Computed values

According to DFT-PBE, α-germanium(IV) nitride has a V/N of 13 A^3/atom.

According to PBE+U, Ni2Mn3O8 (Cmce) has a V/N of 11 A^3/atom.

According to DFT (r2SCAN), Hf3Au4 (#148) (in the Th3Au4 lattice) (remark: doubtful: a control may not isolate what it is meant to, or may not be quite as described) has an electronic DOS in a window of about ±0.4 eV centered on the Fermi energy of 0.754 states/eV per atom.

At the SevenNet-0 (machine-learned potential) level, tetragonal NbRu (+1% strain along [110], no Poisson relaxation) shows a frequency of the lowest Γ-point optical mode (negative values denote imaginary frequencies) of -58.12 cm-1.

At the rev-vdW-DF2 level, YGe2InTe5 (#156) shows an a of 4.275 Å, a c-axis lattice parameter of 17.12 Å, a volumetric mass density of 6.048 g/cm3, a mean NN distance of 2.955 Å, a minimum first-shell coordination distance d_min of Te of 2.874 Å and a longest center-to-vertex distance in the Te coordination polyhedron of 3.237 Å.

At the hybrid DFT (HSE06) level, La4Ti3O12 (#148) (biaxial ε∥ = -2.25%, (0001) plane) shows a calculated minimum direct band gap of 4.665 eV. In experiments on La4Ti3O12 (R-3), the optical gap is 3.9 eV (at an unstated temperature, from a diffuse-reflectance Tauc plot, on a powder).

At the DFT-PBE level, Sr2CaO3 (#164) shows an incompressibility of 90 GPa.

According to DFT (r2SCAN), a freestanding sheet of Pt4S5Te2Se (remark: doubtful) has an ionisation energy of 5.3 eV.

At the SevenNet-0 (machine-learned potential) level, Ge2Si (#119) shows a V/N of 22 A^3/atom.

At the WC level, HfTi3Nb2N6 (P3m1) (at 4 GPa) shows an electronic DOS in a window of about ±0.4 eV centered on the Fermi energy of 0.408 states/eV per atom.

At the DFT-PBEsol level, Nb3V2N5 (I4/mmm) (-1% biaxial strain in the (001) plane) shows a relative change in the (001) interplanar spacing of 0.678 %.

At the CHGNet 0.3.0 (machine-learned potential) level, Hf2WVO8 (Cmmm) (+2% biaxial strain in the (100) plane) shows a strain energy of 10.55 meV atom⁻¹ and a mean biaxial stress (tension positive) of 6.990 GPa.